Computed values

With r²SCAN, we obtain for Pd3In7 (space group Im-3m) a formation energy of -0.46 eV atom⁻¹. Measurements on it find a formation enthalpy of -430 kJ/mol, or -0.4457 eV/atom (300 K, high-temperature direct drop calorimetry).